DFT results

C₈O₄Te₂ (No. 58), +2% biaxial strain in the (001) plane by r2SCAN+D3(BJ) => ΔE vs. the undeformed cell 0.879 meV per atom, mean in-plane stress σ_∥ (positive = tensile) 0.403 GPa
ordered WFe₃Si₀.₅Ge₁.₅ (No. 107), +2.4% biaxial strain in the (001) plane, other dimensions held by r2SCAN => mean nearest-neighbour (NN) spacing 2.468 Å, smallest first-neighbour distance of germanium 2.413 Å, longest Ge bond length in the first coordination shell 2.507 Å
TiSb4 (Ibam), on the lattice of TiBi4 by r2SCAN+D3(BJ) => DOS near E_F (about ±0.4 eV) 0.590 states/eV per atom
InMgTiCl6 (P312) by vdW-DF-C09 => max. atomic spin moment m_s 0.895 Bohr magnetons
NiCo3Ge3Si (R3) by PET-OMat-S (machine-learned potential) => volume per atom 12 Å³/atom
ordered Cs₀.₅Rb₁.₅MnSb₂ (No. 38) by r2SCAN (remark: doubtful) => DOS near E_F (about ±0.2 eV) 0.441 states/eV per atom
C₂₄H₁₆S₂ (No. 14), at 0.5 GPa by rVV10 => average electron effective mass 2.22 m_0
MnP-type molybdenum monoarsenide by rev-vdW-DF2 => volume per atom 16 Å³/atom
Pb₅ZnSe₆ (No. 12), +3% uniaxial strain along [001], other dimensions held by GW (G0W0@HSE06) => calculated energy band gap 1.1 eV
Sr2CdSeO6 (Fm-3m) by BEEF-vdW (remark: without LO-TO splitting) => top zone-centre optical mode 697 cm-1
RuIrO₄ (No. 31) by r2SCAN => longest O bond length in the first coordination shell 1.999 Å
LiAg₂PS₄ (No. 121) by HSE06@PBE => calculated energy band gap 2.9 eV
Zr₄AuAsO₂ (No. 187) by r2SCAN => formation energy per atom -1.7 eV atom⁻¹
EuCo₄P₃ (No. 123), -1% biaxial strain in the (001) plane by r2SCAN => volume per atom 14 Å³/atom
SnAu2SbBi2 (Cm) by PET-MAD-S 1.6 (machine-learned potential) (remark: doubtful: it relaxed to a cell whose proportions differ from the given one's by over 8%) => formation energy per atom 0.0 eV atom⁻¹
Zr₆C₃N (No. 5) by r2SCAN => formation energy per atom -1.1 eV atom⁻¹
KTaO3 (R-3) by DD-r2SCANH => calculated smallest direct gap 7.625 eV [lab value: KTaO3 (Pm-3m): smallest direct gap 4.35 eV (single crystal, spectroscopic ellipsometry)]
alpha-niobium dioxide (No. 88), at 3 GPa by r2SCAN (remark: without LO-TO splitting) => top zone-centre optical mode 789 cm-1
HfZr2S3Se3 (R3), -1.5% uniaxial strain along [11-20] by PET-MAD-S 1.6+D3(BJ) (machine-learned potential) => volume per atom 24 Å³/atom
OsPt₆Ni (No. 123) by PBEsol => elastic stiffness coefficient c44 133.9 GPa, Poisson's ratio ν_H in the Hill approximation 0.337, isotropic aggregate V_P 4.618 km s⁻¹, S-wave velocity of the polycrystalline material 2.291 km s⁻¹, Debye temperature from elastic constants 315.0 K
RbInTe (No. 63) by HSE06 (remark: doubtful) => calculated smallest direct gap 0.234 eV
Zr₆Mo (No. 148) by PBEsol => DOS near E_F (about ±0.2 eV) 1.218 states/eV per atom
Ga₂AlN₂P (No. 44), +1% biaxial strain in the (010) plane by r2SCAN => calculated smallest direct gap 0.697 eV
selenium dioxide (No. 19), +2.4% shear strain between [100] and [001] by rev-vdW-DF2 => average electron effective mass 0.85 m_0